Computed values

PBEsol+D3 gives LiAlS2(11-20) (space group P3m1) (film thickness 9.4 Å) (remark: doubtful: it includes the strain energy of another functional's geometry) a surface energy of 0.58 J/m2.
WC predicts that In2Te5 (space group I4/m) has a mean electron mass of 0.30 m_e.
rev-vdW-DF2 predicts that a sheet of TiMoTe4 (space group C2/m) (thickness 1 layer) has a mean distance to the nearest neighbour of 2.752 Å, a height between the outermost atoms of 3.627 Å, a lattice constant a of 3.594 Å and a lattice constant b of 6.298 Å.
PBE0@PBE predicts that ordered Sn0.5Si0.5C(11-20) (space group P63mc) (film thickness 8.4 Å) has a theoretical smallest direct gap of 1.480 eV.
EAM (force field) predicts that Fe4Ni (space group I4/m) has an elastic constant C44 of 176.4 GPa, a Poisson's ratio (Hill average) of 0.324, a longitudinal speed of sound in a polycrystal of 6.304 km/s, a transverse speed of sound in a polycrystal of 3.220 km/s and an elastic Debye temperature of 476.6 K.
GGA-PBE predicts that delafossite PrCuO2 has a net moment of 0.50 μB/atom.
PET-OMAD-S (machine-learned potential) predicts that CuO (space group P42/mmc) has a volume of 10.7 Å³/atom. Experimentally, CuO (C2/c) has a volume of 9.85 Å³/atom (diffraction).
GGA-PBEsol gives a neutral In-on-Nb antisite (In_Nb) in Nb3In (space group Pm-3n) (indium-rich, 32 atoms/cell) a defect formation energy of -0.10 eV.
GFN1-xTB (tight binding) predicts that Ge-site As (As_Ge) (site 3 of 4) in Ge4Si3C3 (space group Cm) (1 out of 12) has a density of states within about 0.4 eV of the Fermi level of 0.241 states/eV per atom.
PBE+D3 gives a sheet of GaS (space group R3m) (thickness 1 layer) an ionization energy of 6.11 eV. In experiments on GaS (P63/mmc), the ionisation energy is 6.5 eV.
SevenNet-l3i5 (machine-learned potential) gives TiO2 (space group Pnma) a volume of 17.1 Å³/atom. In the lab, TiO2 (P42/mnm) shows a volume of 10.38 Å³/atom (diffraction).
GGA-PBEsol predicts that ThCr2Si2-type LaNi2As2(101) (film thickness 7.6 Å) has a density of states within about 0.2 eV of the Fermi level of 0.828 states/eV per atom.